{"compound": "PdIn", "space_group": "Pm-3m", "system": "-0.5% uniaxial strain along [001]", "method": "GGA-PBEsol", "volume [Å³ per atom]": 17.1}
{"compound": "WSeS", "space_group": "No. 164", "method": "GFN1-xTB (tight binding)", "volume [Å³ per atom]": 17.9}
{"compound": "Y3Sc2AlN6", "space_group": "Cm", "system": "+0.8% biaxial strain in the (100) plane", "method": "r2SCAN meta-GGA", "volume [Å³ per atom]": 12.8}
{"compound": "MgO (magnesium oxide)", "space_group": "No. 166", "method": "GGA-PBE", "volume [Å³ per atom]": 9.7, "lab value": "MgO (Fm-3m): volume = 9.31 Å³/atom (296 K, diffraction)"}
{"compound": "Mo3Sb7 (molybdenum antimonide)", "space_group": "No. 229", "system": "at p = 1 GPa", "method": "PET-OMat-S (machine-learned potential)", "volume [Å³ per atom]": 22.3}
{"compound": "CaAl2SnO6 (calcium aluminum tin oxide)", "space_group": "No. 155", "system": "at p = 7.5 GPa", "method": "GGA-PBEsol", "volume [Å³ per atom]": 9.6}
{"compound": "Pb3S2Se", "space_group": "No. 139", "system": "(001) in-plane biaxial strain of +0.5%", "method": "PET-OMat-S (machine-learned potential)", "volume [Å³ per atom]": 28.3}
{"compound": "intermetallic VZn3", "space_group": "No. 221", "method": "r2SCAN meta-GGA", "volume [Å³ per atom]": 13.5, "lab value": "volume = 14.24 Å³/atom (diffraction)"}
{"compound": "WMoO6 (tungsten molybdenum oxide)", "space_group": "No. 103", "system": "(110) in-plane biaxial strain of -2%", "method": "PET-OMat-S (machine-learned potential)", "volume [Å³ per atom]": 13.4}
{"compound": "Pb7S4Se3", "space_group": "No. 160", "method": "DFT-LDA", "volume [Å³ per atom]": 26.6}
{"compound": "Gd2TiN3 (gadolinium titanium nitride)", "space_group": "No. 71", "method": "GGA-PBEsol", "volume [Å³ per atom]": 12.8}
{"compound": "LiSbSe2", "space_group": "No. 70", "method": "GGA-PBE", "volume [Å³ per atom]": 23.4}
{"compound": "geversite (PtSb2)", "method": "r2SCAN meta-GGA", "volume [Å³ per atom]": 22.9, "lab value": "volume = 22.28 Å³/atom (diffraction)"}
{"compound": "AgSn", "space_group": "Pm-3m", "method": "GGA-PBEsol", "volume [Å³ per atom]": 21.1}
{"compound": "GeSi2O6", "space_group": "No. 21", "system": "(010) in-plane biaxial strain of +2%", "method": "GGA-PBEsol", "volume [Å³ per atom]": 14.9}
{"compound": "As4SeS", "space_group": "No. 7", "method": "r2SCAN+D3(BJ)", "volume [Å³ per atom]": 22.1}
{"compound": "Sc3Al2N5", "space_group": "R-3m", "system": "-3% biaxial strain in the (0001) plane", "method": "GGA-PBE", "volume [Å³ per atom]": 9.8}
{"compound": "GaAlN2 (gallium aluminum nitride)", "space_group": "No. 156", "method": "r2SCAN meta-GGA", "volume [Å³ per atom]": 10.9}
{"compound": "BaVO2S", "space_group": "No. 25", "system": "ferromagnetic", "method": "GGA-PBEsol", "volume [Å³ per atom]": 17.0}
{"compound": "CaI2 (calcium iodide)", "space_group": "No. 58", "method": "PET-OMat-S+D3(BJ) (machine-learned potential)", "volume [Å³ per atom]": 39.8}
{"compound": "ZnTe (zinc telluride)", "space_group": "No. 216", "system": "(001) in-plane biaxial strain of -1%", "method": "GGA-PBE", "volume [Å³ per atom]": 29.2, "lab value": "unstrained ZnTe (F-43m): volume = 28.22 Å³/atom (diffraction)"}
{"compound": "GeSi3O8", "space_group": "No. 65", "system": "(001) in-plane biaxial strain of +1.5%", "method": "GGA-PBEsol", "volume [Å³ per atom]": 8.4}
{"compound": "WS3", "space_group": "Imma", "method": "GGA-PBE", "volume [Å³ per atom]": 19.7}
{"compound": "SrCeNiO4 (strontium cerium nickel oxide)", "space_group": "No. 107", "method": "GGA-PBE", "volume [Å³ per atom]": 13.1}
{"compound": "Ba2TiVS6", "space_group": "P-3m1", "method": "GGA-PBEsol", "volume [Å³ per atom]": 21.3}
{"compound": "ZrTiGe2Si2", "space_group": "No. 3", "system": "(001) in-plane biaxial strain of -0.5%", "method": "MACE-MPA-0 (machine-learned potential)", "volume [Å³ per atom]": 16.0}
{"compound": "Li4NbO4 (lithium niobium oxide)", "space_group": "No. 87", "method": "GGA-PBEsol", "volume [Å³ per atom]": 10.5}
{"compound": "AuVC2O6", "space_group": "R-3", "method": "MACE-MPA-0 (machine-learned potential)", "remark": "doubtful: it relaxed to a cell whose proportions differ from the given one's by over 8%", "volume [Å³ per atom]": 11.7}
{"compound": "In4GaP3Sb2", "space_group": "No. 160", "method": "SevenNet-0 (machine-learned potential)", "volume [Å³ per atom]": 29.0}
{"compound": "beta-AgAlO2", "system": "at p = 8 GPa", "method": "r2SCAN+D3(BJ)", "volume [Å³ per atom]": 11.8, "lab value": "AgAlO2 (Pna21) at ambient pressure: volume = 12.73 Å³/atom (diffraction)"}
{"compound": "Ga2Al2BP5", "space_group": "R3m", "system": "-1.5% uniaxial strain along [11-20]", "method": "GGA-PBE", "volume [Å³ per atom]": 18.9}
{"compound": "Ge3Si", "space_group": "No. 164", "system": "+0.8% uniaxial strain parallel to [0001]", "method": "PET-OMAD-S (machine-learned potential)", "volume [Å³ per atom]": 22.1}